First-principles data

With r²SCAN+SOC, we obtain for Ti4Hf2C3N [C2, monoclinic] a computed E_gap of 0.00 eV.
With r²SCAN+SOC, we obtain for YTi3 [Cmcm] a N(E) within ~0.2 eV of EF of 0.938 states/eV per atom.
With PET-OMat-S (machine-learned potential), we obtain for Ti3B2 [P4/mbm, tetragonal] an E_form of -0.59 eV/atom.
Calculations on ZnMgCdSSe2 [Cc, monoclinic] (-1.5% uniaxial strain along [010]) with r²SCAN yield a unit cell dimension a of 7.188 Å, a unit cell dimension b of 12.14 Å, a unit cell dimension c of 7.176 Å, a ρ_calc of 4.422 g/cm3, a nearest-neighbor distance averaged over all atoms of 2.427 Å and a shortest center-to-vertex distance in the Zn coordination polyhedron of 2.332 Å.
With rVV10, we obtain for TiHfSe2Te2 [P3m1, trigonal] (-2% biaxial strain in the (0001) plane) a softest optical mode frequency at q = 0 (negative if unstable) of 21.97 cm⁻¹.
With PET-OMAD-S (machine-learned potential), we obtain for Pb4GeS3Se2 [I4mm, tetragonal] (remark: without LO-TO splitting) a highest Γ-point phonon frequency of 219 cm⁻¹.
With r²SCAN, we obtain for CoV2 [I4/mcm, tetragonal] a ρ_calc of 7.181 g/cm3, a nearest-neighbor distance averaged over all atoms of 2.401 Å, a unit cell dimension a of 5.625 Å, a unit cell dimension c of 4.701 Å and an average V-site bond length (15 nearest neighbors) of 2.768 Å.
Calculations on Zn7S5Te2 [R3m, rhombohedral] with PET-MAD-S 1.6 (machine-learned potential) yield a volume of 22.0 Å³/atom.
As measured, La3Al (Pm-3m) has a band gap of 0 eV (a metal, no gap). With HSE, we obtain for La3Al [Pm-3m] a computed E_gap of 0.00 eV.
With AM05, we obtain for Cu2PdCoN [P4/mmm, tetragonal] (-4.5% biaxial strain in the (001) plane) a net magnetic moment μ of 0.30 Bohr magnetons per atom.
Calculations on Ga3Sc6CdMg2 [Cmmm, orthorhombic] with HSE yield a volume of 20.5 Å³/atom.
Calculations on MoHf2 [Cmcm, orthorhombic] (-1% uniaxial strain along [010]) with HSE12 yield a N(E) within ~0.2 eV of EF of 0.671 states/eV per atom, an E_strained − E_unstrained of 1.135 meV atom⁻¹ and a uniaxial stress (tension positive) of -1.768 GPa.